DFT results

Ir2CuAl (P4mm) by r2SCAN -> enthalpy of formation -0.23 eV/atom
Heusler TiNi2In by SOGGA -> enthalpy of formation -0.40 eV/atom [experiment: formation enthalpy -114 kJ/mol (by high-temperature direct reaction calorimetry)]
LiNbOsGe (F-43m) by N12 -> enthalpy of formation -0.44 eV/atom
HfPdAuGa (F-43m) by LDA (remark: doubtful: it includes the strain energy of another functional's geometry) -> enthalpy of formation -0.59 eV/atom
beryllium cadmium zinc selenide (BeCdZn2Se4) (R3m) by r2SCAN+D3(BJ)-ATM (remark: doubtful: it includes the strain energy of another functional's geometry) -> enthalpy of formation -0.77 eV/atom
MnRuPtAl (F-43m) by PET-OMat-S (machine-learned potential) -> enthalpy of formation -0.56 eV/atom
TaNb3B3C (Cm) by PET-OMat-S (machine-learned potential) -> enthalpy of formation -0.54 eV/atom
Pd2In3 (P-3m1) by r2SCAN+D3(BJ) -> enthalpy of formation -0.56 eV/atom [experiment: formation enthalpy -285 kJ/mol (300 K, high-temperature direct drop calorimetry)]
CaIn2SnO6 (R3) by LDA (remark: doubtful: it includes the strain energy of another functional's geometry) -> enthalpy of formation -2.29 eV/atom
TaNbW2BC (P1) by r2SCAN+D3(BJ)-ATM -> enthalpy of formation -0.36 eV/atom
half-Heusler LiCdP by RPA@r2SCAN -> enthalpy of formation -0.54 eV/atom
lanthanum bismuth oxide (LaBiO4) (C2/c) by TM -> enthalpy of formation -2.12 eV/atom
Sn2Si3Ge3 (Pm) by PBEsol -> enthalpy of formation 0.08 eV/atom
rubidium lithium zinc oxide (RbLiZnO2) (P3m1) by PBEsol+D3 -> enthalpy of formation -1.56 eV/atom
NbTiZnIn (P4mm) by PBEsol -> enthalpy of formation -0.14 eV/atom
K5AuO2Te (P4/mmm) by PBEsol -> enthalpy of formation -1.08 eV/atom